orthorhombic CoNiGeSi (Pmc21, no. 26) was studied in r²SCAN, where its density of states within about 0.2 eV of the Fermi level equals 0.316 states/eV per atom.
A (0001) film of Al2O3 (about 13 Å thick) was studied in GGA-PBEsol, where its lattice constant a equals 4.775 Å, its mean distance to the nearest neighbour equals 1.817 Å and its height between the outermost atoms equals 11.05 Å.
Within PBE+D3(BJ), a slab model of the (110) surface of Ge2N2O (with a thickness of about 9 Å) is found to have an ionization potential of 6.81 eV.
Germanium at the silicon position (next to 4 Hf and 4 Si) in monoclinic HfSi2 (hafnium disilicide) (C2/c, no. 15) (1 out of 20) was studied in PET-OMat-S (machine-learned potential), where its substitution energy equals 0.14 eV.
A (10-10)-oriented surface of hexagonal MgAu2Al (P63/mmc, no. 194) (11.5 Å slab) was studied in r²SCAN+D3(BJ)-ATM, where its density of states within about 0.2 eV of the Fermi level equals 0.325 states/eV per atom.
Within PET-MAD-S 1.6 (machine-learned potential), cubic TaMo3 (Fm-3m, no. 225) is found to have a bulk modulus of 179 GPa.
LaSbO4 (Pbcn) was studied in PBE+D3, where its formation energy equals -2.30 eV per atom.
Within GGA-PBEsol, a (010)-oriented surface of orthorhombic CGeSi4 (Imm2, no. 44) (3.6 Å slab) is found to have a mean distance to the nearest neighbour of 2.075 Å, a distance between the film's outermost nuclei of 5.221 Å and a shortest distance between two atoms of 1.806 Å.
Within GGA-PBE, neutral zirconium on the hafnium site in tetragonal Hf2ZrTiO8 (I-42m, no. 121) (calculated in a cell of 24 atoms) is found to have a computed widest gap near the Fermi level of 3.337 eV and a computed gap between filled and empty levels of 3.337 eV.
A (010)-oriented surface of monoclinic Ga2AlPAs2 (Cm, no. 8) (4.0 Å slab) was studied in PBEsol+D3(BJ), where its ionization potential equals 5.54 eV.
Within GGA-PBEsol, a (010)-oriented surface of monoclinic InGaPAs (Pm, no. 6) (18.3 Å slab) is found to have a surface energy of 0.63 J/m².
An isolated sheet of monoclinic VSnS2Se2 (Pm, no. 6) (1-layer) was studied in LDA (remark: doubtful), where its work function equals 5.75 eV.
An isolated sheet of monoclinic WMoSe2Te2 (Pm, no. 6) (1-layer) was studied in PBE0@PBE, where its electron affinity equals 3.00 eV.
Within HSE06@PBE, a (100)-oriented surface of monoclinic Pb2Si3C5 (C2, no. 5) (15.0 Å slab) is found to have a computed band gap of 1.43 eV.
Within GGA-PBE, WNb2VO8 (Pmmm) is found to have a mean distance from Nb to its 6 nearest neighbours of 2.045 Å.
Within GGA-PBE, a (100)-oriented surface of MnP-type tungsten phosphide (Pnma, no. 62) (5.8 Å slab) is found to have a density of states within about 0.2 eV of the Fermi level of 0.556 states/eV per atom.
Within GGA-PBEsol, MnBiFe2O6 (R3) (remark: not the ground state) is found to have a lattice constant a of 5.263 Å, a lattice constant c of 14.20 Å, a density of 6.898 g/cm³, a mean distance to the nearest neighbour of 1.975 Å and a mean distance from Fe to its 3 nearest neighbours of 1.973 Å.
Within SevenNet-0 (machine-learned potential), rhombohedral PbSnO3 (lead metastannate) (R3c, no. 161) is found to have a volume of 14.1 Å³ per atom. Experiment gives PbSnO3 (Fd-3m) a volume of 15.39 Å³/atom (diffraction).
Within r²SCAN, ZrN (P63/mmc) is found to have a lattice constant a of 3.186 Å and a lattice constant c of 5.492 Å.
Within r²SCAN, orthorhombic Pt2GeSi (Pmn21, no. 31) (remark: doubtful: it includes the strain energy of another functional's geometry) is found to have a formation energy of -0.58 eV per atom.
Within LDA, tetragonal LaSiGeNbO8 (I-4m2, no. 119) is found to have a mean electron effective mass of 2.56 electron masses.
A (100)-oriented surface of tetragonal AuTlSe2 (I-4m2, no. 119) (3.7 Å slab) was studied in r²SCAN, where its work function equals 5.60 eV.
Within rSCAN, a (010)-oriented surface of orthorhombic W5Mo (Cmmm, no. 65) (9.0 Å slab) is found to have a density of states within about 0.2 eV of the Fermi level of 0.638 states/eV per atom.
Within r²SCAN, a (100)-oriented surface of orthorhombic V3B4 (Immm, no. 71) (5.9 Å slab) is found to have a work function of 4.62 eV.